DFT results

[r2SCAN] Sn2GeSeTe2 [P3m1]: unit cell dimension a = 4.298 Å, cell length c = 22.25 Å, volumetric mass density = 6.011 g/cm³, mean nearest-neighbour (NN) spacing = 2.908 Å, smallest first-neighbour distance of germanium = 2.865 Å, longest Ge–neighbour distance in the first coordination sphere = 3.235 Å
[r2SCAN] BeHg4Se3S2 [Imm2], under 1 GPa: unit cell dimension a = 4.029 Å, unit-cell parameter b = 4.075 Å, cell length c = 30.40 Å, volumetric mass density = 7.401 g/cm³, mean nearest-neighbour (NN) spacing = 2.499 Å, smallest first-neighbour distance of sulfur = 2.237 Å
[r2SCAN] Hf3TaC2N2 [R-3m]: unit cell dimension a = 3.206 Å, cell length c = 31.36 Å, volumetric mass density = 13.71 g/cm³, mean nearest-neighbour (NN) spacing = 2.250 Å
[HSE06] akimotoite (magnesium metasilicate) [R-3]: unit cell dimension a = 4.724 Å, cell length c = 13.55 Å, volumetric mass density = 3.820 g/cm³, mean nearest-neighbour (NN) spacing = 1.808 Å, smallest first-neighbour distance of magnesium = 1.991 Å, longest Mg–neighbour distance in the first coordination sphere = 2.171 Å; vs experimental value: a = 4.728, c = 13.559 Å (ilmenite type), density 3813 kg/m³ (ilmenite)
[r2SCAN] BaLuCuFeO5 [P4mm], +0.75% uniaxial strain along [110] (remark: not the ground state): unit cell dimension a = 3.861 Å, cell length c = 7.689 Å, volumetric mass density = 7.415 g/cm³, mean nearest-neighbour (NN) spacing = 2.065 Å, smallest first-neighbour distance of copper = 1.937 Å, longest Cu–neighbour distance in the first coordination sphere = 1.937 Å; vs experimental value: unstrained BaLuCuFeO5 (P4mm): a = 3.85, c = 7.637 Å (diffraction)
[r2SCAN+rVV10] Hf3SnSe7Te [P3m1], +0.8% equibiaxial strain in (0001): unit cell dimension a = 3.825 Å, cell length c = 25.21 Å, volumetric mass density = 6.940 g/cm³, mean nearest-neighbour (NN) spacing = 2.706 Å, smallest first-neighbour distance of selenium = 2.681 Å, longest Se–neighbour distance in the first coordination sphere = 2.715 Å
[PBEsol] MnO2 [Pnnm]: unit cell dimension a = 4.336 Å, unit-cell parameter b = 4.412 Å, cell length c = 2.832 Å, volumetric mass density = 5.329 g/cm³, mean nearest-neighbour (NN) spacing = 1.867 Å, smallest first-neighbour distance of manganese = 1.867 Å; vs experimental value: MnO2 (pyrolusite (β), P42/mnm): density 5.06 g/cm³ (pure material)
[HSE06+D3] selenium dioxide (SeO2) [Pmc21], -1.5% equibiaxial strain in (100): unit cell dimension a = 5.078 Å, unit-cell parameter b = 4.435 Å, cell length c = 7.685 Å, volumetric mass density = 4.259 g/cm³, mean nearest-neighbour (NN) spacing = 1.676 Å, longest O–neighbour distance in the first coordination sphere = 1.790 Å; vs experimental value: unstrained SeO2 (downeyite, P42/mbc): density 4.161 g/cm³ (X-ray)
[PBEsol] Co3Cu3Sn2 intermetallic [Pmmm], uniaxial [010] strain of +2%: unit cell dimension a = 3.756 Å, unit-cell parameter b = 3.856 Å, cell length c = 7.150 Å, volumetric mass density = 9.698 g/cm³, mean nearest-neighbour (NN) spacing = 2.587 Å, smallest first-neighbour distance of tin = 2.596 Å
[r2SCAN] LaLuCu2O5 [Cm], +3.6% uniaxial strain along [010]: unit cell dimension a = 12.60 Å, unit-cell parameter b = 4.092 Å, cell length c = 4.889 Å, volumetric mass density = 7.345 g/cm³, mean nearest-neighbour (NN) spacing = 2.000 Å, smallest first-neighbour distance of lutetium = 2.200 Å
[r2SCAN] face-centered cubic ruthenium, +0.5% equibiaxial strain in (111): unit cell dimension a = 3.795 Å, volumetric mass density = 12.29 g/cm³, mean nearest-neighbour (NN) spacing = 2.677 Å, smallest first-neighbour distance of ruthenium = 2.677 Å, longest Ru–neighbour distance in the first coordination sphere = 2.690 Å, strain perpendicular to the (111) plane = -0.262 %; vs experimental value: unstrained Ru (hexagonal close packed, P63/mmc): density 12.2 g/cm³
[PBEsol] Mn8Cr intermetallic [I4/mmm]: unit cell dimension a = 8.289 Å, cell length c = 2.765 Å, volumetric mass density = 8.590 g/cm³, mean nearest-neighbour (NN) spacing = 2.379 Å
[r2SCAN] HfNiGe2 [Pmn21], -3% biaxial strain in the (100) plane: unit cell dimension a = 3.968 Å, unit-cell parameter b = 5.887 Å, cell length c = 5.275 Å, volumetric mass density = 10.31 g/cm³, mean nearest-neighbour (NN) spacing = 2.467 Å, smallest first-neighbour distance of germanium = 2.413 Å
[r2SCAN] double perovskite LiLa2RuO6, -1.2% equibiaxial strain in (001): unit cell dimension a = 5.478 Å, unit-cell parameter b = 5.580 Å, cell length c = 9.610 Å, volumetric mass density = 6.618 g/cm³, mean nearest-neighbour (NN) spacing = 2.051 Å, smallest first-neighbour distance of lanthanum = 2.396 Å; vs experimental value: LiLa2RuO6 (P21/c): a = 5.556, b = 5.598 Å (powder, 300 K, neutron diffraction, on the paper's own axes)
[PBEsol] antiferrodistortive strontium titanate: unit cell dimension a = 5.496 Å, cell length c = 7.816 Å, volumetric mass density = 5.162 g/cm³, mean nearest-neighbour (NN) spacing = 2.088 Å; vs experimental value: a = 5.507, c = 7.796 Å (50 K); SrTiO3 (isometric, Pm-3m): density 5.13 g/cm³ (single crystal)
[PBEsol] CaTcF6 [R-3], -3% biaxial strain in the (0001) plane: unit cell dimension a = 5.705 Å